YB4 (P4/mbm): theory against experiment

Formation energy. Calculations give -0.598 eV/atom with BEEF-vdW, with its ensemble's spread, -0.625 eV/atom with DFT (PBEsol), -0.676 eV/atom with r2SCAN+D4, -0.658 eV/atom with revPBE+D3, -0.66 eV/atom with r2SCAN meta-GGA, -0.666 eV/atom with r2SCAN0, -0.636 eV/atom with SCAN, -0.639 eV/atom with HSE06 hybrid DFT, -0.639 eV/atom with DFT-LDA, -0.611 eV/atom with MS2, -0.64 eV/atom with RPA, on the r2SCAN structure, -0.574 eV/atom with rVV10, -0.634 eV/atom with PBE0 and -0.601 eV/atom with DFT (PBE). Experiment gives -261.7 kJ/mol, or -0.5425 eV/atom (formation enthalpy, UB4 type, 298 K, reaction calorimetry with Pt).

Thermal expansion at 300 K. Calculations give 5.5 10⁻⁶/K with r2SCAN, quasi-harmonic to first order, 5.6 10⁻⁶/K with PBEsol, quasi-harmonic to first order, 5.7 10⁻⁶/K with DFT (PBEsol) and 5.6 10⁻⁶/K with r2SCAN meta-GGA. Experiment gives 7.68 10⁻⁶/K (ceramic, 293 to 1273 K, quasi-isotropic mean, pressed and sintered).

Lattice constant a. Calculations give 7.076 Å with revTPSS, 7.063 Å with DFT (PBEsol), 7.07 Å with MS2, 7.113 Å with rVV10, 7.013 Å with DFT-LDA, 7.123 Å with LAK, 7.077 Å with PBE0, 7.093 Å with vdW-DF-cx, 7.102 Å with DFT (PBE), 7.08 Å with HSE06 hybrid DFT, 7.095 Å with r2SCAN+rVV10, 7.138 Å with revPBE, 7.084 Å with SCAN and 7.103 Å with r2SCAN meta-GGA. In the lab it is 7.111 Å.